Simulation summary

DFT-PBEsol gives BaAuSF (space group P4/nmm) an effective mass of electrons of 0.30 m₀.

When BP (F-43m) is measured, the band gap is 2.0 eV (298 K). DFT-HSE06 predicts that zinc-blende BP (space group F-43m) has a calculated band-gap energy of 2.16 eV.

WC predicts that antifluorite dilithium selenide (at 8 GPa) has an effective mass of electrons of 0.34 m₀.

DFT (LDA) predicts that L12 ScAl3 (space group Pm-3m) (at 10 GPa) has a N(E) within ~0.2 eV of E$_{F}$ of 0.278 states/eV per atom and an average v$_{F}$ of 8.241 10⁵ m/s.

r2SCAN+rVV10 gives KSe$_{3}$Ta (space group Pm-3m) a volume of 26.0 Å³/atom.

Measurements on NaCl (Fm-3m) find an optical gap of 7.9 eV (lowest absorption peak). DFT-PBE predicts that rock-salt NaCl has a calculated band-gap energy of 4.96 eV.

DFT-PBEsol predicts that AlMoRu$_{2}$ (space group P4/mmm) (on the lattice of TiRu2Al) has a mean nearest-neighbour (NN) spacing of 2.606 Å and a Mo-site bond length averaged over the 8 nearest neighbours of 2.606 Å.

DFT-PBEsol gives AlB2-type yttrium diboride a N(E) within ~0.2 eV of E$_{F}$ of 0.330 states/eV per atom, an average v$_{F}$ of 6.013 10⁵ m/s, a G$_{VRH}$ of 161.6 GPa, a VRH Young's modulus of 369.8 GPa, an elastic constant C$_{11}$ of 384.4 GPa and an elastic constant C$_{12}$ of 46.71 GPa.

DFT-PBEsol gives cubic boron antimonide a B$_{0}$ of 106 GPa.

DFT-PBEsol predicts that ordered Mg$_{0.5}$Zn$_{0.5}$O (space group R-3m) (+1.6% uniaxial strain along [1-100]) has a polycrystalline longitudinal sound velocity of 7.242 km s⁻¹, a S-wave velocity of the polycrystalline material of 3.951 km s⁻¹ and a Debye temperature from elastic constants of 617.2 K.

DFT-r2SCAN gives NiCuSn (space group P3m1) a formation energy per atom of 0.33 eV/atom.

DFT-PBEsol gives CNNbV (space group P3m1) a mean ρ$_{0}$ × λ over crystal directions of 9.748 10⁻¹⁶ Ω m², a ρλ figure of merit for basal-plane transport of 9.871 10⁻¹⁶ Ω m², a ρλ along the c-axis of 9.511 10⁻¹⁶ Ω m², a Poisson's ratio ν$_{H}$ in the Hill approximation of 0.288, a polycrystalline longitudinal sound velocity of 8.534 km s⁻¹ and a S-wave velocity of the polycrystalline material of 4.654 km s⁻¹.

MS2 gives NaO$_{2}$Tl (space group R-3m) (at 1.5 GPa) an effective mass of electrons of 0.23 m₀.

DFT-r2SCAN gives rock-salt titanium monocarbide (space group Fm-3m) (-1.6% biaxial strain in the (001) plane) a N(E) within ~0.2 eV of E$_{F}$ of 0.128 states/eV per atom, a ħω_p (directional average) of 3.799 eV, an in-plane Drude plasma frequency of 3.815 eV, a Drude plasma energy ħω_p along the c axis of 3.767 eV, a mean ρ$_{0}$ × λ over crystal directions of 23.82 10⁻¹⁶ Ω m² and a ρλ figure of merit for basal-plane transport of 23.66 10⁻¹⁶ Ω m².

Experimentally, CuPd (Pm-3m) has a resistivity of 5.48 μΩ cm (polycrystal, 295 K, resistometry). DFT-PBEsol gives B2 CuPd (space group Pm-3m) (remark: doubtful) a resistivity ρ at 300 K of 4.4 μΩ·cm.

PET-OMAD-S (machine-learned potential) predicts that L12 AgPt$_{3}$ has a polycrystalline longitudinal sound velocity of 4.025 km s⁻¹, a S-wave velocity of the polycrystalline material of 1.854 km s⁻¹ and a Debye temperature from elastic constants of 250.8 K.